DFT results

Compound, Space group, Case, Functional, Remark, Computed energy band gap [eV], experiment
rutile HfO₂(001) surface, -, slab thickness = 6.4 Å, HSE06@PBE, -, 5.79, bulk HfO2 (amorphous): band gap 5.7 eV (electron energy loss spectroscopy)
ordered Ta₀.₅Nb₀.₅C(010) surface, No. 166, slab thickness = 9.4 Å, DFT (PBE), -, 0.00, -
titanium cobalt silicide (TiCo₆Si₆), No. 191, -, DFT-LDA, -, 0.00, -
intermetallic MoIr(10-10) surface, No. 166, slab thickness = 6.3 Å, RPBE, -, 0.00, "bulk MoIr (Pmma): band gap 0 eV (a metal, no gap)"
hafnium nitride (HfN), No. 194, -, rev-vdW-DF2, -, 0.00, "HfN (Fm-3m): band gap 0 eV (a metal, no gap)"
SSe₄Sn₃Te, -, two-dimensional (2D) nanosheet, PBE0@PBE, -, 1.37, -
Ge₄S₂SeTe, No. 7, -, HSE06 hybrid DFT, -, 1.04, -
GeSiW(110) surface, No. 107, slab thickness = 13.8 Å, DFT (PBE), -, 0.00, -
ordered ZnS₀.₆Te₀.₄(100) surface, No. 5, slab thickness = 8.9 Å, r2SCAN meta-GGA, -, 1.68, -
lanthanum iodide (LaI₃), No. 148, "two-dimensional (2D) nanosheet, 2 monolayers", vdW-DF-cx, -, 2.89, bulk LaI3 (Cmcm): band gap 3.3 eV
RbInS2, I-42d, "(110) surface, 10.4 Å film", HSE06@PBE, -, 3.12, -
cesium rubidium gold germanide (Cs₃Rb₃Au₂Ge₈), No. 25, -, HSE06@PBE, -, 1.19, -
intermetallic InSn(110) surface, No. 123, slab thickness = 11.7 Å, r2SCAN meta-GGA, -, 0.00, "bulk InSn (phase not stated): band gap 0 eV (a metal, no gap)"
BRbSe₃(010) surface, No. 14, slab thickness = 6.1 Å, HSE06@PBE, -, 2.81, -
CdI2-type Cl₂Mg, -, "two-dimensional (2D) nanosheet, 2 monolayers", HSE06@PBE, -, 7.26, bulk Cl2Mg (R-3m): band gap 9.2 eV
zincblende MgSe, -, -, DFT (PBE), -, 2.49, "band gap 4.05 eV (zinc blende, 300 K)"
MoSSe₃W, No. 8, "two-dimensional (2D) nanosheet, 2 monolayers", PBE+D3(BJ), -, 1.23, -
2H-AlN(10-10) surface, -, slab thickness = 13.5 Å, revTPSS, -, 2.88, bulk AlN (P63mc): band gap 6.19 eV (7 K)
intermetallic Ru₂IrCo(100) surface, No. 139, slab thickness = 7.4 Å, DFT (PBE), -, 0.00, -
SnGe2SiO8, P2, -, PBE0@PBE, -, 4.79, -
ordered Mo₀.₇₅W₀.₂₅S₂, -, two-dimensional (2D) nanosheet, HSE06@PBE, -, 2.31, -
ordered Sc₀.₅In₀.₅N(11-20) surface, No. 166, slab thickness = 6.5 Å, DFT (PBE), doubtful: the gap is so narrow that the bands may be crossed or inverted, 0.10, -
ordered GaTe₀.₅Se₀.₅, -, two-dimensional (2D) nanosheet, DFT-LDA, -, 1.24, -
zinc-blende GaP(110) surface, -, slab thickness = 3.9 Å, HSE06@PBE, -, 2.62, "bulk GaP (zinc blende, F-43m): band gap 2.26 eV (indirect)"
AuCoGeSi, No. 31, -, DFT (PBE), -, 0.00, -
LuSiGeNbO8, I-4m2, -, HSE06 hybrid DFT, -, 4.40, -
Nb2AsP, Pc, "(010) surface, 4.8 Å film", HSEsol, -, 0.00, -
hexagonal O₂SY₂(11-20) surface, -, slab thickness = 3.8 Å, HSE06@PBE, -, 3.89, bulk O2SY2 (P-3m1): band gap 4.7 eV
intermetallic Ta₂WMoAl₁₂, No. 47, -, DFT (PBEsol), -, 0.00, -
In, -, "(001) film, about 13 Å thick, with Mo for the outermost In", DFT (PBE), -, 0.00, -
ordered Ge₀.₅Si₀.₅O₂, No. 65, -, HSE06@PBE, -, 5.18, -
ordered Si₀.₂₅Ge₀.₇₅O₂, No. 5, -, HSE06@PBE, -, 5.70, -